| Crystal | Space group | Case | Functional | Remark | Result | expt. |
|---|---|---|---|---|---|---|
| Al4 Ga1 P4 Sb1 | R3m, No. 160 | - | TPSS | doubtful: the gap is so narrow that the bands may be crossed or inverted | calculated E<sub>gap</sub> 0.12 eV | - |
| F1 H4 Na5 | R-3m, No. 166 | +1% (0001) biaxial strain | DFT (PBEsol) | - | directionally averaged hole effective mass (harmonic mean) 2.153 m_0; strain energy per atom 0.397 meV per atom; average in-plane stress (tensile positive) 0.635 GPa | - |
| C6H14N4O4Te2 | P-1 | - | DD-RSH-CAM | - | calculated E<sub>g</sub>^dir 4.290 eV | - |
| RuGe | C2/m | +2% uniaxial strain along [001] | DFT (PBEsol) | - | DOS near E<sub>F</sub> (about ±0.2 eV) 0.786 states/eV per atom | - |
| Ca1 O1 Pd1 S2 | Cmcm, No. 63 | - | DFT (PBEsol) | - | mean atomic volume 16.9 A^3/atom | - |
| F6 In2 V1 | C2/m, No. 12 | treated as non-magnetic | r2SCAN meta-GGA | doubtful: it includes the strain energy of another functional's geometry | energy relative to the solution obtained from ferromagnetic initial spins 705.2 meV per V atom | - |
| Mn3HgS4 | Pmm2 | on the lattice of Cd3HgS4 | r2SCAN meta-GGA | - | highest spin moment of any atom 4.504 Bohr magnetons | - |
| Co2 Ge3 Ni5 Si1 | P3m1, No. 156 | under +3.6% shear between [1-100] and [11-20] | PBEsol+DMFT | - | largest lasting magnetic moment of any d shell in the paramagnetic regime 0.256 Bohr magnetons; instantaneous d-shell moment (maximum over sites) 1.426 Bohr magnetons; quasiparticle mass renormalization 1.406 | - |
| AlLuO3 | R-3c | - | SevenNet-l3i5+D3(BJ) (machine-learned potential) | - | mean atomic volume 12.5 A^3/atom | - |
| Mg1 S1 Te4 Zn4 | I-4m2, No. 119 | - | HSE06 hybrid DFT | - | calculated E<sub>gap</sub> 2.22 eV | - |
| Mg1 O3 Zn2 | I-4m2, No. 119 | -1% (110) biaxial strain | PET-OMat-S (machine-learned potential) | - | mean atomic volume 12.3 A^3/atom | - |
| Cl6 Cs2 Hg1 Pb1 | Fm-3m, No. 225 | - | PET-MAD-S 1.6+D3(BJ) (machine-learned potential) | - | formation energy -1.67 eV per atom | - |
| In1 Mo4 Ti1 | F-43m, No. 216 | - | DFT (PBEsol) | - | incompressibility 196 GPa | - |
| Nb2 Sn1 | P6<sub>3</sub>/mmc, No. 194 | - | MACE-MPA-0 (machine-learned potential) | - | frequency of the lowest Γ-point optical mode (negative values denote imaginary frequencies) -64.91 1/cm | - |
| Mo1 V7 | P4/mmm, No. 123 | - | PET-OMAD-S (machine-learned potential) | - | mean atomic volume 13.2 A^3/atom | - |
| Fe1 Pt1 | R-3m, No. 166 | - | SCAN+rVV10 | - | mean atomic volume 13.4 A^3/atom | Fe1 Pt1 (P4/mmm): volume 13.80 Å³/atom (diffraction) |
| S2 Tb1 Tl1 | R-3m, No. 166 | - | DFT (PBEsol) | - | magnetic moment 1.50 Bohr magnetons per atom | - |
| Hg1 S2 Se2 Zn3 | R3m, No. 160 | -1% (0001) biaxial strain | HSE06 hybrid DFT | - | calculated E<sub>g</sub>^dir 1.107 eV; strain energy per atom 1.893 meV per atom; average in-plane stress (tensile positive) -1.205 GPa | - |
| Ag4 As2 Mg1 | R-3m, No. 166 | - | DFT (PBEsol) | - | mean atomic volume 17.7 A^3/atom | - |
| Bi1 In2 La1 Se4 | P2/m, No. 10 | - | DFT (PBEsol) | - | Hill shear modulus 19.08 GPa; Hill Young's modulus E<sub>H</sub> 49.17 GPa; Voigt-Reuss-Hill Poisson ratio ν<sub>VRH</sub> 0.288; polycrystalline longitudinal sound velocity 3.175 km/s; shear sound speed (polycrystalline) 1.731 km/s; Debye temperature from elastic constants 186.8 K | - |
| C1 S2 | Pbcn, No. 60 | at p = 6 GPa | r²SCAN+D3(BJ) | - | mean atomic volume 18.9 A^3/atom | - |
| Co1 Nb4 Ni1 W2 | R-3m, No. 166 | - | MACE-MPA-0 (machine-learned potential) | - | mean atomic volume 15.9 A^3/atom | - |
| N3 Ta2 W1 | P3, No. 143 | -4.5% (0001) biaxial strain | PET-OMAD-S (machine-learned potential) | - | strain energy per atom 98.48 meV per atom; average in-plane stress (tensile positive) -33.97 GPa | - |
| LaIrAl6 | P4/mmm | - | r²SCAN-L | - | DOS near E<sub>F</sub> (about ±0.2 eV) 0.339 states/eV per atom | - |